Simulation summary

At the DD-r2SCANH level, Mg2AsN3 (Cmc21) (+2.25% shear strain between [100] and [001]) shows a theoretical lowest direct band-gap energy E_dir of 5.036 eV and a median photon energy hν for optical transitions of 10.32 eV. At the HSE level, Ga2AlAsSe3 (Cm) shows a theoretical lowest direct band-gap energy E_dir of 1.378 eV. Measurements on NaF (Fm-3m) find a band gap of 11.5 eV (approximate value). According to TASK, rock-salt NaF (Fm-3m) has a theoretical lowest direct band-gap energy E_dir of 10.35 eV. At the r²SCAN level, Na3Cu3P2Se2S6 (P1) shows a theoretical lowest direct band-gap energy E_dir of 2.099 eV. At the evGW@r2SCAN level, TeAsI (P21/m) (-1.2% biaxial strain in the (100) plane) shows a theoretical lowest direct band-gap energy E_dir of 1.428 eV. At the GW (G0W0@PBEsol) level, SrCu6F8 (R-3) (+1.5% biaxial strain in the (0001) plane) shows a theoretical lowest direct band-gap energy E_dir of 1.456 eV. At the mTASK level, SrLiSeF (P4/nmm) shows a theoretical lowest direct band-gap energy E_dir of 5.462 eV. Experiment gives In0.8Al0.2P (P63mc) a band gap of 1.8 eV (nanostructure, 300 K, broad cathodoluminescence peak assigned to the shell). At the r²SCAN level, ordered In0.8Al0.2P (I-4m2) shows a theoretical lowest direct band-gap energy E_dir of 1.451 eV. At the DFT-LDA level, C2P4O4Se3 (C2/c) shows a theoretical lowest direct band-gap energy E_dir of 0.526 eV. At the r²SCAN level, LuAlB2O6 (R-3) (+0.8% biaxial strain in the (0001) plane) shows a theoretical lowest direct band-gap energy E_dir of 6.482 eV. According to PBEsol+U, ordered CuIn0.5Al0.5O2 (P2/m) (+1% biaxial strain in the (100) plane) has a theoretical lowest direct band-gap energy E_dir of 1.296 eV. According to mTASK, In2C3N6 (C2/m) has a theoretical lowest direct band-gap energy E_dir of 2.718 eV. In the lab, unstrained Pb4Ga4GeS12 (tetragonal, P-421c) shows a band gap of 2.35 eV (approximate). At the r²SCAN level, Pb4Ga4GeS12 (P-421c) (+1.2% biaxial strain in the (001) plane) shows a theoretical lowest direct band-gap energy E_dir of 2.831 eV. According to HSE, ordered In0.625Ga0.25Sc0.125N (P3m1) has a theoretical lowest direct band-gap energy E_dir of 1.325 eV. According to PBEsol0, WSnS4 (P-6m2) has a theoretical lowest direct band-gap energy E_dir of 2.317 eV. According to DD-RSH-CAM, C18H10Cl2O2Se2 (P-1) (at 4 GPa) has a theoretical lowest direct band-gap energy E_dir of 2.223 eV.